PET-MAD-S 1.6 (machine-learned potential) gives CuInTe₂ [I4̄2d] a volume per atom of 30 A^3/atom. As measured, it has a volume of 29.33 Å³/atom (diffraction).
WC gives Cs₂CuCl₃Br [I4mm] an electronic density of states near the Fermi level (within about 0.2 eV) of 0.473 states/eV per atom.
evGW0@r²SCAN gives AgAuZnSiS₄ [I4̄] a calculated E_gap of 2.0 eV.
SCAN+rVV10 gives InGaMgS₄ [R3m] a ΔEf of -1.0 eV per atom.
PBEsol predicts that Cd₃ZnSe₃Te [Pm] has a ΔEf of -0.5 eV per atom.
PBEsol predicts that Ca2BiPO6 [Cmc21] has a CBM effective mass of 0.93 m_0.
PBEsol predicts that Sr₄SeTe₃ [Cmmm] (uniaxial strain ∥ [100]: -1.2%) has a mh* (harmonic average over directions) of 0.342 m_0, an E(ε) − E(0) of 0.750 meV atom⁻¹ and a σ (uniaxial, tension positive) of -0.601 GPa.
r²SCAN gives Cu₃AuZn [C2/c] a volume per atom of 13 A^3/atom.
PBEsol predicts that Ta₂Mn₃Al [Cmmm] (under biaxial strain of -1.2% in the (001) plane) has a magnetic moment of 0.3 Bohr magnetons per atom.
r²SCAN predicts that chalcopyrite CdSnP₂ (+3% biaxial (001) strain at constant perpendicular cell length) has an E(ε) − E(0) of 18.54 meV atom⁻¹ and a half-trace of the in-plane stress tensor (compression negative) of 3.762 GPa.
TASK predicts that Mg₃Si₂GeP₆ [C2] has a calculated Eg^dir of 1.432 eV.
PET-MAD-S 1.6 (machine-learned potential) predicts that SrZrN₂ [I4̄2d] (remark: doubtful: the cell is unstable against strain in DFT) has a C11 of 220.5 GPa, a C12 of 63.44 GPa, a C13 of 78.64 GPa, a C33 of 64.17 GPa and a C44 of 47.07 GPa.
WC gives LaCoZn₃ [Pm3̄m] (external pressure of 15 GPa) (remark: doubtful) a magnetic moment of 0.0 Bohr magnetons per atom.
RPA@PBEsol predicts that FePt [Pm-3m] (remark: not the ground state; doubtful: it includes the strain energy of another functional's geometry) has a ΔEf of -0.2 eV per atom. Measurements on FePt (P4/mmm) find a formation enthalpy of -46 kJ/mol (high-temperature direct synthesis calorimetry).
MS-B86bl predicts that CaMnPH [P6₃mc] (remark: not the ground state; doubtful: it relaxed to a cell whose proportions differ from the given one's by over 8%) has a volume per atom of 18 A^3/atom.
LDA gives BaPt₂Si [P6₃/mmc] (remark: doubtful: it includes the strain energy of another functional's geometry) a ΔEf of -0.8 eV per atom.
LDA gives PtIr₃Al₄ [Im3̄m] a ΔEf of -0.9 eV per atom.
LDA predicts that Ba₂IrPdO₆ [Fm3̄m] has an electronic density of states near the Fermi level (within about 0.2 eV) of 1.259 states/eV per atom.
TASK predicts that MgAgInTe₃ [Cm] has a CBM effective mass of 0.20 m_0.
HSE06+D3(BJ) predicts that C₈H₆BrN₃O₂ [P1̄] (+2.4% biaxial (001) strain at constant perpendicular cell length) has a calculated Eg^dir of 4.057 eV.
rVV10 gives UNi₂Ge₂ [I4/mmm] a magnetic moment of 0.0 Bohr magnetons per atom.
LDA gives Sn₄STe₃ [R3m] (remark: doubtful: it includes the strain energy of another functional's geometry) a ΔEf of -0.3 eV per atom.
PET-OMAD-S (machine-learned potential) predicts that luzonite Cu₃AsS₄ (under biaxial strain of -1.2% in the (100) plane) has a volume per atom of 18 A^3/atom. Experimentally, unstrained Cu3AsS4 (Pmn21) has a volume of 18.46 Å³/atom (diffraction).
rVV10 predicts that COS [R3m] (+1% biaxial strain in the (10-10) plane) has a volume per atom of 20 A^3/atom.